Simulation summary

Compound; Symmetry; System; Method; Result; observed
InGa3Sb4; Pm; Si replacing Ga (site 2 of 3), sublattice concentration 1/12; r²SCAN; "lattice constant a 7.220 Å; lattice constant b 4.412 Å; lattice constant c 7.674 Å; mean distance from the doped site to its 4 nearest neighbours 2.657 Å; change in volume per atom 0.569 %"; -
La3AuGa3Ge2; P31m; Cd replacing Au, sublattice concentration 1/6; r²SCAN; "lattice constant a 7.425 Å; lattice constant c 4.413 Å; mean distance from the doped site to its 9 nearest neighbours 2.929 Å; change in volume per atom 0.490 %"; -
SrMgSe2; R-3m; -; HSE06; "lattice constant a 4.150 Å; lattice constant c 20.34 Å; density 4.431 g/cm³; mean distance to the nearest neighbour 2.876 Å; shortest distance between two atoms 2.811 Å"; -
α-Ga2O3; R-3c; -; r²SCAN; "lattice constant a 4.998 Å; lattice constant c 13.47 Å; density 6.407 g/cm³; mean distance to the nearest neighbour 1.932 Å; shortest distance between two atoms 1.932 Å"; a = 4.982, c = 13.439 Å (corundum), density = 6.44 g/cm³ (corundum, calculated from unit cell)
ZrReSe4; -; In replacing Re in a sheet, sublattice concentration 1/6; r²SCAN; "lattice constant a 7.205 Å; lattice constant b 12.37 Å; height between the outermost atoms 3.688 Å; mean distance from the doped site to its 7 nearest neighbours 2.895 Å; change in area per atom 3.989 %"; -
Cs2NaTlF6; Fm-3m; Si substituting for Tl, 1 in 4; r²SCAN; "lattice constant a 8.979 Å; mean distance from the doped site to its 6 nearest neighbours 1.706 Å; change in volume per atom -0.426 %"; -
LiTl2TiCl6; -; (10-10)-oriented slab, ca. 12 Å thick, in the ordered crystal's own setting; GGA-PBEsol; "lattice constant a 5.977 Å; lattice constant b 6.866 Å; mean distance to the nearest neighbour 2.545 Å; height between the outermost atoms 9.819 Å"; -
Ca2Pt3Sb; R-3m; -; r²SCAN; "lattice constant a 5.630 Å; lattice constant c 13.05 Å"; -
CaCu2AlS4; I-42m; Ge substituting for Al, 1 in 4; r²SCAN; "lattice constant a 6.301 Å; lattice constant c 7.631 Å; mean distance from the doped site to its 4 nearest neighbours 2.226 Å; change in volume per atom 0.766 %"; -
Ba2PtPd3Ga4; C222; Cd replacing Pd (5-fold site), sublattice concentration 1/9; GGA-PBEsol; "lattice constant a 6.389 Å; lattice constant b 6.317 Å; lattice constant c 10.37 Å; mean distance from the doped site to its 5 nearest neighbours 2.827 Å; change in volume per atom 1.863 %"; -
SnSi4Ge5; R3m; Ga replacing Si (site 1 of 4), sublattice concentration 1/16; r²SCAN; "lattice constant a 3.990 Å; lattice constant c 49.44 Å; mean distance from the doped site to its 4 nearest neighbours 2.429 Å; change in volume per atom 0.112 %"; -
KNa2Ag3P2; R-3m; -; r²SCAN; "lattice constant a 5.672 Å; lattice constant c 19.93 Å"; -
Mg2Hg2SeTe3; Cm; -; r²SCAN; "lattice constant a 7.863 Å; lattice constant b 4.553 Å; lattice constant c 14.77 Å; density 5.726 g/cm³; mean distance to the nearest neighbour 2.736 Å; mean distance from Se to its 4 nearest neighbours 2.702 Å"; -
Chevrel-phase Mo3Te4; -; S replacing Te (3-fold site), sublattice concentration 1/16; r²SCAN; "lattice constant a 10.31 Å; lattice constant c 12.00 Å; mean distance from the doped site to its 3 nearest neighbours 2.409 Å; change in volume per atom -0.757 %"; -
Nb3Au; Pm-3n; Rh replacing Au, sublattice concentration 1/8; r²SCAN; "lattice constant a 5.209 Å; mean distance from the doped site to its 12 nearest neighbours 2.881 Å; change in volume per atom -0.468 %"; -
NiCo2O4; Imma; Mn replacing Co (6-fold site), sublattice concentration 1/8; r²SCAN; "lattice constant a 5.685 Å; lattice constant b 5.714 Å; lattice constant c 8.316 Å; mean distance from the doped site to its 6 nearest neighbours 1.912 Å; change in volume per atom 1.608 %"; -
Sr2B2S5; P1; P replacing S (site 5 of 5), sublattice concentration 1/20; HSE06; "lattice constant a 5.779 Å; lattice constant b 6.041 Å; lattice constant c 8.014 Å; mean distance from the doped site to its nearest neighbour 1.843 Å; change in volume per atom 0.471 %"; -
Au5Cu2InSn8; P-1; Pd replacing Cu, sublattice concentration 1/4; r²SCAN; "lattice constant a 4.346 Å; lattice constant b 7.604 Å; lattice constant c 11.76 Å; mean distance from the doped site to its 8 nearest neighbours 2.771 Å; change in volume per atom 0.355 %"; -
Cu2GaAlS2Se2; C2; Ag replacing Cu (site 2 of 2), sublattice concentration 1/10; r²SCAN; "lattice constant a 7.759 Å; lattice constant b 10.81 Å; lattice constant c 5.464 Å; mean distance from the doped site to its 4 nearest neighbours 2.553 Å; change in volume per atom 1.395 %"; -
W2CoPt; I4/mmm; -; r²SCAN; "lattice constant a 3.763 Å; lattice constant c 7.977 Å; density 18.28 g/cm³; mean distance to the nearest neighbour 2.661 Å; shortest distance between two atoms 2.661 Å"; -
MgCdZn2Se4; Cm; P replacing Se (next to 1 Cd, 1 Mg and 2 Zn), sublattice concentration 1/16; r²SCAN; "lattice constant a 13.67 Å; lattice constant b 4.112 Å; lattice constant c 7.169 Å; mean distance from the doped site to its 4 nearest neighbours 2.409 Å; change in volume per atom -0.716 %"; -
Cd2SnO4; Pbam; Ge replacing Cd, with 12.5% germanium; HSE06; "lattice constant a 5.683 Å; lattice constant b 9.829 Å; lattice constant c 3.201 Å; mean distance from the doped site to its 6 nearest neighbours 2.416 Å; change in volume per atom 0.807 %"; -
BV2; P-3m1; -; r²SCAN; "lattice constant a 2.934 Å; lattice constant c 4.561 Å; density 5.504 g/cm³; mean distance to the nearest neighbour 2.101 Å; mean distance from B to its 6 nearest neighbours 2.101 Å"; -
Ga2Al2N3P; R3m; Hg replacing Al (3-fold site), sublattice concentration 1/8; r²SCAN; "lattice constant a 3.289 Å; lattice constant c 33.59 Å; mean distance from the doped site to its 3 nearest neighbours 2.267 Å; change in volume per atom 2.125 %"; -
Ta3MoZn8; P3m1; Ga substituting for Zn (site 1 of 4), 1 in 24; r²SCAN; "lattice constant a 4.972 Å; lattice constant c 8.031 Å; mean distance from the doped site to its 6 nearest neighbours 2.528 Å; change in volume per atom 0.139 %"; -
Mg3Zn4O7; R3; -; r²SCAN; "lattice constant a 8.527 Å; lattice constant c 7.889 Å"; -
HfWO4; -; (100)-oriented slab, ~10 Å thick ({110} of the parent tetragonal lattice); GGA-PBEsol; "lattice constant a 3.021 Å; lattice constant b 6.949 Å; mean distance to the nearest neighbour 1.961 Å; height between the outermost atoms 9.502 Å"; -
Mg2SnGeN4; Pmn2_1; In replacing Sn, sublattice concentration 1/4; r²SCAN; "lattice constant a 6.514 Å; lattice constant b 5.880 Å; lattice constant c 5.356 Å; mean distance from the doped site to its 4 nearest neighbours 2.152 Å; change in volume per atom 0.653 %"; -
KNi2Sb2P2; Immm; -; r²SCAN; "lattice constant a 6.297 Å; lattice constant b 6.876 Å; lattice constant c 7.218 Å; density 4.909 g/cm³; mean distance to the nearest neighbour 2.462 Å; shortest distance between two atoms 2.146 Å"; -
wurtzite InP; -; -; HSE06; "lattice constant a 4.167 Å; lattice constant c 6.831 Å"; InP (P63mc): a = 4.142, c = 6.801 Å (nanostructure, X-ray diffraction)
RuPt8; I4/mmm; -; r²SCAN; "lattice constant a 8.340 Å; lattice constant c 3.906 Å; density 20.31 g/cm³; mean distance to the nearest neighbour 2.744 Å; shortest distance between two atoms 2.734 Å"; -
Pt5Se8Te2; P-1; -; r2SCAN+D3(BJ); "lattice constant a 3.798 Å; lattice constant b 8.414 Å; lattice constant c 11.08 Å"; -